We ran DFT (r2SCAN) on SnPbGe2Si2 (P-1) and found that its E_form is 0.16 eV per atom.
When Li2InBS4 (I-4) is calculated with DFT (r2SCAN), the lowest zone-center optical phonon frequency (negative if imaginary) is 114.2 cm^-1.
We ran DFT (PBEsol) on Hf2YN3 (P-3m1) (uniaxial [0001] strain of +2%) (remark: without LO-TO splitting) and found that its highest-frequency Γ mode without LO–TO splitting is 522 cm^-1.
When YGdO2F2 (C2/m) is calculated with hybrid DFT (HSE06) (remark: doubtful), the harmonic average of the effective mass of holes over crystal directions is 2.765 m0.
When Nb2Ta (Cmmm) is calculated with DFT (r2SCAN), the density of states within about 0.2 eV of the Fermi energy is 1.401 states/eV per atom, the Drude plasma energy ħω_p averaged over directions is 7.933 eV and the (ρλ)_avg over directions is 4.722 10⁻¹⁶ Ω m².
When V3Nb2HfN6 (P312) is calculated with DFT (PBEsol), the transverse elastic wave velocity in the polycrystal is 4.795 km/s and the θD from elastic constants is 739.8 K.
We ran DFT (r2SCAN) on Sc2Ba2O5 (P4/mmm) (under 6 GPa) (remark: without LO-TO splitting) and found that its highest-frequency Γ mode without LO–TO splitting is 781 cm^-1.
When Al2In4AsSb5 (P3m1) (biaxially strained by -1% in the (0001) plane) is calculated with hybrid DFT (HSE06), the calculated direct band gap is 0.311 eV, the E_strain is 2.222 meV atom⁻¹ and the average in-plane stress (tensile positive) is -1.120 GPa.
We ran r²SCAN+SOC on In2Ni3Se2 shandite (under 4 GPa) and found that its density of states within about 0.2 eV of the Fermi energy is 0.484 states/eV per atom.
When NiRbCsO2 (Cmcm) is calculated with PET-OMat-S (machine-learned potential), the VRH shear modulus G is 10.20 GPa, the VRH Young's modulus is 26.72 GPa, the largest normal-mode wavenumber at the simulation cell's Brillouin-zone center is 761.1 cm^-1, the energy relative to the composition-weighted average of Cs2NiO2 and Rb2NiO2 in their I4/mmm forms is 7.017 meV atom⁻¹, the ν_VRH is 0.310 and the longitudinal sound speed in the polycrystalline material is 3.031 km/s.
We ran DFT (LDA) on InVZr2 (P4/mmm) and found that its calculated bandgap energy is 0.00 eV.
When ordered ZnSn0.5Si0.5O3 (R3) is calculated with r²SCAN+D3(BJ)-ATM, the atomic volume is 9.7 Å³/atom.
When Sn3TeS3Se2 (P3m1) is calculated with r²SCAN+D3(BJ) (remark: without LO-TO splitting), the highest-frequency Γ mode without LO–TO splitting is 320 cm^-1.
When ScYSi2 (Amm2) is calculated with DFT (r2SCAN) (remark: without LO-TO splitting), the highest-frequency Γ mode without LO–TO splitting is 368 cm^-1.
When AgPt3 (Pm-3m) is measured, the volume is 14.83 Å³/atom (diffraction). When L12 AgPt3 (Pm-3m) is calculated with rVV10, the atomic volume is 16.5 Å³/atom.
When Cu4ZrS4 (I-42m) (+0.8% biaxial strain in the (110) plane) is calculated with MACE-MPA-0 (machine-learned potential), the E_strain is 0.970 meV atom⁻¹ and the average in-plane stress (tensile positive) is 1.019 GPa.